DFT results

MgZnO2 (P3m1), P3m1 order with 17% unlike pairs
functional: SevenNet-l3i5 (machine-learned potential)
mean atomic volume: 12.3 Å^3/atom

ordered Hf0.25Zr0.5Ti0.25Si (Pm, no. 6), ε_biax = -3% in the (001) plane
functional: DFT-r2SCAN
mean atomic volume: 16.0 Å^3/atom

β-LiPb (Pm-3m), -1.2% uniaxial strain along [110]
functional: revPBE
mean atomic volume: 23.5 Å^3/atom
experimental value: unstrained LiPb (Pm-3m): volume 21.84 Å³/atom (diffraction)

AgCuIn (R3m, no. 160)
functional: DFT-PBE
mean atomic volume: 18.2 Å^3/atom